Calculated properties

Ca2Ge3O8 [C2/m] was studied in HSE06 hybrid DFT, where its atomic volume equals 12 Å³/atom.
tetragonal Cd4GeMg4Se16Zn7 [P-4, tetragonal] was studied in HSEsol, where its atomic volume equals 25 Å³/atom.
tetragonal CoSiSr [P4/nmm, tetragonal] was studied in r2SCAN meta-GGA, where its atomic volume equals 23 Å³/atom.
Within r2SCAN meta-GGA, trigonal As2B3BaN3Zn2 [P321, trigonal] is found to have an atomic volume of 17 Å³/atom.
rhombohedral Be6Br12IK [R-3, rhombohedral] was studied in r2SCAN+rVV10, where its atomic volume equals 28 Å³/atom.
tetragonal F2Ge3Se5 [I-4, tetragonal] was studied in HSE06+D3, where its atomic volume equals 24 Å³/atom.
Within r2SCAN meta-GGA, hexagonal LaO3Tl [P63cm, hexagonal] is found to have an atomic volume of 17 Å³/atom.
Li2B4N5H [Pnma] was studied in GGA-PBEsol, where its atomic volume equals 9 Å³/atom.
Within r2SCAN meta-GGA, tetragonal GeOs2Sc3Sr [P4/nmm, tetragonal] is found to have an atomic volume of 21 Å³/atom.
Within r2SCAN+rVV10, Rb2HfO3 [Cmcm] is found to have an atomic volume of 19 Å³/atom.
monoclinic KNb3Pb3Sn2Ti6 [C2/m, monoclinic] was studied in r2SCAN+rVV10, where its atomic volume equals 22 Å³/atom.
Within r2SCAN meta-GGA, monoclinic Ag4O8STe [C2/c, monoclinic] is found to have an atomic volume of 14 Å³/atom.
tetragonal Li3Mg2NbS8Zn2 [P-4, tetragonal] was studied in SCAN, where its atomic volume equals 21 Å³/atom.
monoclinic HfO32Sc15TlZn7 [Cm, monoclinic] was studied in r2SCANh, where its atomic volume equals 12 Å³/atom.
GeS2 [P42/nmc] was studied in r2SCAN+rVV10, where its atomic volume equals 22 Å³/atom. Measurements on GeS2 (I-42d) find a volume of 22.88 Å³/atom (diffraction).
Within r2SCAN meta-GGA, cubic Ir3V [Pm-3m, cubic] is found to have an atomic volume of 14 Å³/atom. Measurements on it find a volume of 13.85 Å³/atom (diffraction).
trigonal HoTe3 [P-3m1, trigonal] was studied in r2SCAN+D4, where its atomic volume equals 34 Å³/atom. In experiments on HoTe3 (Cmcm), the volume is 29.07 Å³/atom (300 K, diffraction).
Within r2SCAN meta-GGA, Ir3GaSb [P4/nmm] is found to have an atomic volume of 17 Å³/atom.
Within r2SCAN meta-GGA, orthorhombic AsSc2 [Ccce, orthorhombic] is found to have an atomic volume of 21 Å³/atom.
trigonal Ge2InRh2 [P-3m1, trigonal] was studied in GGA-PBEsol, where its atomic volume equals 17 Å³/atom.
K16Cd8OTe15 [Pmn21] was studied in r2SCAN+rVV10, where its atomic volume equals 36 Å³/atom.
Sr3SnSe2S2 [Cm] was studied in r2SCAN+rVV10, where its atomic volume equals 29 Å³/atom.
Within r2SCAN+rVV10, cubic CdPbS2 [Fd-3m, cubic] is found to have an atomic volume of 23 Å³/atom.
monoclinic AlCrO3 [C2/c, monoclinic] was studied in HSE06 hybrid DFT, where its atomic volume equals 10 Å³/atom.
Within r2SCAN meta-GGA, trigonal Al2Zn [P-3m1, trigonal] is found to have an atomic volume of 15 Å³/atom.
Within r2SCAN meta-GGA, orthorhombic BaCuS3Sc [Cmcm, orthorhombic] is found to have an atomic volume of 21 Å³/atom.
Within rev-vdW-DF2, Ge3As2Te6 [Cm] is found to have an atomic volume of 29 Å³/atom.
Within HSE06 hybrid DFT, triclinic HfI14Mg2Sn3 [P1, triclinic] is found to have an atomic volume of 45 Å³/atom.
rhombohedral Ag3RhS3 [R-3c, rhombohedral] was studied in HSE06 hybrid DFT, where its atomic volume equals 21 Å³/atom.
Within HSEsol, monoclinic In16PbS16Se7 [C2, monoclinic] is found to have an atomic volume of 30 Å³/atom.
Within r2SCAN meta-GGA, tetragonal NdO4Ta [I-4, tetragonal] is found to have an atomic volume of 14 Å³/atom. Experimentally, NdO4Ta (C2/c) has a volume of 13.06 Å³/atom (diffraction).
Within HSE06 hybrid DFT, monoclinic Au2MgO4Sn [P2/m, monoclinic] is found to have an atomic volume of 13 Å³/atom.